Computed values

With PBEsol, we obtain for Ni3ZnGe2 in P6/mmm a net spin moment of 0.00 μ_B/atom.
With an independent-particle absorption spectrum (r²SCAN+U, shifted to G0W0's gap), we obtain for ilmenite-type VCuO₃ in R3̄ (gap: G0W0, wavelength: 589, thickness: 30) a theoretical energy of the absorption threshold above the fundamental gap of 0.08 eV, a refractive index at a wavelength of 589 nm of 1.54 and a double refraction for 589 nm light of 0.376.
Calculations on Pt₈Pd₂As₃Se₅ in P1 with PBEsol yield a phonon-limited resistivity along the most conductive direction at 300 K of 31.89 μΩ-cm, a ratio of the resistivity along the least conductive direction to that along the most conductive of 2.36, a resistivity due to phonon scattering at 77 K, calculated with Ziman's formula of 7.38 μΩ-cm, a temperature coefficient of the phonon-limited resistivity at 300 K of 0.355 % per K, a Drude relaxation time at 300 K of 14.9 fs and a PBEsol plasma energy of 2.83 eV.
Calculations on hexagonal Li2O2 in P63/mmc with HSE06 yield a theoretical direct band gap of 4.45 eV. As measured, it has an optical gap of 3.0 eV (powder, 295 K, UV/Vis diffuse reflectance).
Calculations on ordered Cd₀.₅Zn₀.₅Sb₂ in P2₁2₁2₁ with r²SCAN yield a net spin moment of 0.00 μ_B/atom.
Calculations on In₃TbF₆ in R3 with r²SCAN yield a compression modulus of 10 GPa.
Calculations on the (001) WTa₂Dy₂CaN₆ surface in C222₁ with r²SCAN yield a specific surface energy of 2.39 J m-2.
With r²SCAN, for the best-conducting or the mean polarisation, we obtain for Ti₂LiO₄ in Imm2 a ħω_p of the lowest plasmon (most conductive polarisation or polarisation average) of 2.10 eV.